Simulation summary

At the r2SCAN level, antiperovskite MgNi3C shows a spin moment of Ni of 0.15 μB.
According to B3LYP, CdI2-type NiTe2 has a spin moment of Ni of 0.51 μB.
According to revTPSS, O'3-NaNiO2 (C2/m) has a spin moment of Ni of 0.76 μB. In experiments on NaNiO2 (C2/m), the ordered moment is 1 μB (monoclinic Jahn-Teller distorted layered structure, powder, for Ni, neutron diffraction).
According to r2SCAN, NiCr2O4 (Fd-3m) has a spin moment of Ni of 1.58 μB. In the lab, NiCr2O4 (Fddd) shows an ordered moment of 1.83 μB (for Ni, 2 K, neutron powder diffraction).
According to AM05, Heusler Ni2TiGa has a spin moment of Ni of 0.00 μB and a spin moment of Ti of 0.00 μB.
According to optB88-vdW, tetragonal Ni3P (I-4, no. 82) has a spin moment of Ni of 0.00 μB.
According to HSE06+D3, rutile NiF2 (remark: D3 may have made this false) has a spin moment of Ni of 1.76 μB. In experiments on NiF2 (P42/mnm), the ordered moment is 2 μB (rutile, for Ni).
At the BLYP level, ilmenite NiTiO3 (R-3, no. 148) shows a spin moment of Ni of 1.51 μB. Experimentally, it has an ordered moment of 2.25 μB (powder, for Ni, neutron diffraction).
According to r2SCAN+D4, CdCl2-type NiCl2 (R-3m) has a spin moment of Ni of 1.59 μB. In the lab, it shows an ordered moment of 2.11 μB (CdCl2 type, for Ni).
At the MS2 level, γ′-Ni3Al (Pm-3m, no. 221) shows a spin moment of Ni of 0.41 μB. Experiment gives it an ordered moment of 0.075 μB (cubic Cu3Au type (L1_2), for Ni, magnetisation).
At the BLYP level, hexagonal Yb2Ni12P7 (P-6, no. 174) shows a spin moment of Ni of 0.00 μB.
According to r2SCAN+U, olivine LiNiPO4 has a spin moment of Ni of 1.73 μB. Experiment gives LiNiPO4 (Pnma) an ordered moment of 2.2 μB (olivine, for Ni).
According to revPBE, cubic Ni (Fm-3m, no. 225) has a spin moment of Ni of 0.70 μB. Experimentally, it has an ordered moment of 0.6 μB (fcc, for Ni, 0 K, neutron diffraction).
At the PBE0 level, orthorhombic BaNiF4 (Cmc21, no. 36) shows a spin moment of Ni of 1.74 μB. Experiment gives it an ordered moment of 1.96 μB (orthorhombic, for Ni, 4.2 K).
At the revTPSS level, monoclinic NiPS3 (C2/m, no. 12) (remark: it relaxed far from the starting structure) shows a spin moment of Ni of 1.26 μB. In the lab, it shows an ordered moment of 1.05 μB (for Ni, by neutron diffraction).
According to LDA, NiNb2O6 (Pbcn) has a spin moment of Ni of 1.42 μB.